rev-vdW-DF2 gives graphite (C) (space group P63/mmc) (-0.5% biaxial strain in the (0001) plane) a unit-cell edge length a of 2.453 Å, a lattice parameter c of 6.574 Å, a density ρ of 2.329 g/cm3, an average nearest-neighbor distance ⟨d_NN⟩ of 1.416 Å, a minimum first-shell coordination distance d_min of C of 1.416 Å and a largest C–ligand distance in the first coordination shell of 1.416 Å. Experimentally, unstrained C (graphite, P63/mmc) has a = 2.46, c = 6.67 Å. Experimentally, unstrained C (lonsdaleite (hexagonal diamond), P63/mmc) has a density of 3.51 g/cm³ (calculated density). DFT-PBEsol gives ε-ZrH2 (space group I4/mmm) a unit-cell edge length a of 3.517 Å, a lattice parameter c of 4.332 Å, a density ρ of 5.779 g/cm3, an average nearest-neighbor distance ⟨d_NN⟩ of 2.065 Å, a minimum first-shell coordination distance d_min of Zr of 2.065 Å and a largest Zr–ligand distance in the first coordination shell of 2.065 Å. As measured, it has a = 3.527, c = 4.476 Å (body-centred tetragonal, X-ray diffraction) and a density of 5.6 g/cm³ (298 K). DFT-PBEsol predicts that antifluorite Na2S (space group Fm-3m) has a unit-cell edge length a of 6.506 Å, a density ρ of 1.882 g/cm3, an average nearest-neighbor distance ⟨d_NN⟩ of 2.817 Å and a mean interatomic distance between sodium and its 4 nearest neighbouring atoms of 2.817 Å. When Na2S (Fm-3m) is measured, a = 6.539 Å (antifluorite) and the density is 1.86 g/cm³ (298 K). DFT-PBEsol gives zincblende CdTe (space group F-43m) (under 1.5 GPa) a unit-cell edge length a of 6.421 Å, a density ρ of 6.022 g/cm3, an average nearest-neighbor distance ⟨d_NN⟩ of 2.780 Å, a minimum first-shell coordination distance d_min of Cd of 2.780 Å, a largest Cd–ligand distance in the first coordination shell of 2.780 Å and a dilatation ΔV/V of -3.262 %. As measured, CdTe (cubic, F-43m) at ambient pressure has a density of 5.86 g/cm³. As measured, CdTe (zinc blende, F-43m) at ambient pressure has a = 6.482 Å.